Crystal; Symmetry; System; Theory; Remark; Result; measured
InGa3P2Sb2; R3m; -; M06-2X; doubtful; "calculated widest gap near the Fermi level 1.590 eV; calculated gap between filled and empty levels 1.590 eV"; -
GeGa4Se7; Pc; V_Ga[0] (site 1 of 4), 48-atom host supercell; DFT-HSE06; -; "calculated widest gap near the Fermi level 1.532 eV; calculated gap between filled and empty levels 0.428 eV; net spin moment of the cell 1 μB; largest spin moment on one atom 0.382 μB"; -
Sc2SSe2; Immm; -; DFT-HSE06; -; "calculated widest gap near the Fermi level 1.253 eV; calculated gap between filled and empty levels 1.253 eV"; -
Ca2MgS3; P-3m1; -; DFT-HSE06; -; "calculated widest gap near the Fermi level 3.571 eV; calculated gap between filled and empty levels 3.571 eV"; -
Ga6P2AsSb3; P1; neutral As-on-Ga antisite (site 5 of 6), 24-atom cell; ωB97X; -; "calculated widest gap near the Fermi level 4.325 eV; calculated gap between filled and empty levels 4.325 eV"; -
CaCu2O4; Pmna; Zn substituting for Cu, 1 in 8; DD-r2SCANH; -; "calculated widest gap near the Fermi level 1.880 eV; calculated gap between filled and empty levels 1.880 eV; net spin moment of the cell 1 μB; largest spin moment on one atom 0.282 μB"; -
zircon-type YVO4; -; Ge_V, 1 out of 6; DFT-r2SCAN; -; "calculated widest gap near the Fermi level 3.214 eV; calculated gap between filled and empty levels 0.138 eV"; undoped YVO4 (I41/amd): band gap 3.5 eV (host of activated phosphor)
hexagonal YGaO3; P6_3cm; Se_Ga, 1 out of 6; GW (G₀W₀@r2SCAN); -; "calculated widest gap near the Fermi level 2.022 eV; calculated gap between filled and empty levels 2.022 eV"; -
MgZn7SSe7; Cm; Cu_i[0], 32-atom host supercell; DFT-r2SCAN; -; "calculated widest gap near the Fermi level 1.792 eV; calculated gap between filled and empty levels 0.000 eV"; -
lithium niobate-type MgTiO3; -; Mn_Ti, 1 out of 8; DFT-PBEsol; -; "calculated widest gap near the Fermi level 1.848 eV; calculated gap between filled and empty levels 1.848 eV"; undoped MgTiO3 (geikielite, R-3): band gap 3.7 eV
TlAlMo2O8; P-3m1; V_Mo[0], 36-atom host supercell; r2SCAN+rVV10; -; "calculated widest gap near the Fermi level 1.505 eV; calculated gap between filled and empty levels 1.505 eV"; -
Mg3Cd3Se5Te; P3m1; P_Se (site 5 of 5), 1 out of 20; DFT-HSE06; doubtful: the run may have ended in a false, metastable or unconverged electronic or spin state; "calculated widest gap near the Fermi level 1.471 eV; calculated gap between filled and empty levels 0.000 eV; net spin moment of the cell 0.168 μB; largest spin moment on one atom 0.271 μB"; -
Ag3P11; Cm; Sn_P (site 5 of 7), 1 out of 22; DFT-PBEsol; -; "calculated widest gap near the Fermi level 0.325 eV; calculated gap between filled and empty levels 0.000 eV"; -
BaHf2O5; C2/m; -; DFT-HSE06; -; "calculated widest gap near the Fermi level 5.111 eV; calculated gap between filled and empty levels 5.111 eV"; -
Ga4Al2P3As3; Pm; -; DFT-r2SCAN; -; "calculated widest gap near the Fermi level 1.548 eV; calculated gap between filled and empty levels 1.548 eV"; -
Bi2SiO5; Cmc21; Ga substituting for Si, 1 in 4; GW (G₀W₀@HSE06); -; "calculated widest gap near the Fermi level 2.398 eV; calculated gap between filled and empty levels 1.953 eV"; -
CsKMgPb; P2_1/m; -; B1WC; -; "calculated widest gap near the Fermi level 0.666 eV; calculated gap between filled and empty levels 0.666 eV"; -
chalcostibite CuSbS2; Pnma; Ge substituting for S (3-fold site), 1 in 16; TASK; -; "calculated widest gap near the Fermi level 0.471 eV; calculated gap between filled and empty levels 0.000 eV"; CuSbS2 (Pnma): optical gap 1.4 eV (taken as an indirect edge, at an unstated temperature, by diffuse reflectance, on a powder)
Sn4GeSi3; Amm2; -; HSE12s; -; "calculated widest gap near the Fermi level 0.539 eV; calculated gap between filled and empty levels 0.539 eV"; -
Sn2TiO4; P4_2/mbc; Si_O (next to 1 Sn and 2 Ti), 1 out of 16; DFT-HSE06; -; "calculated widest gap near the Fermi level 1.253 eV; calculated gap between filled and empty levels 1.253 eV"; Sn2TiO4 (P42/mbc): optical gap 1.5 eV (roughly, the onset of the photovoltage, at an unstated temperature, by surface photovoltage spectroscopy, on a powder)
chalcopyrite CdGeAs2; I-42d; -; N12-SX; -; "calculated widest gap near the Fermi level 0.479 eV; calculated gap between filled and empty levels 0.479 eV"; band gap 0.53 eV
BiFeO3; R-3; -; HLE17; -; "calculated widest gap near the Fermi level 1.356 eV; calculated gap between filled and empty levels 1.356 eV"; -
Cs3Li2Br5; Imm2; -; DFT-HSE06; -; "calculated widest gap near the Fermi level 5.454 eV; calculated gap between filled and empty levels 5.454 eV"; -
ScSbO4; I41md; neutral Sc vacancy, 24-atom cell; MS-B86bl; doubtful; calculated widest gap near the Fermi level 0.604 eV; -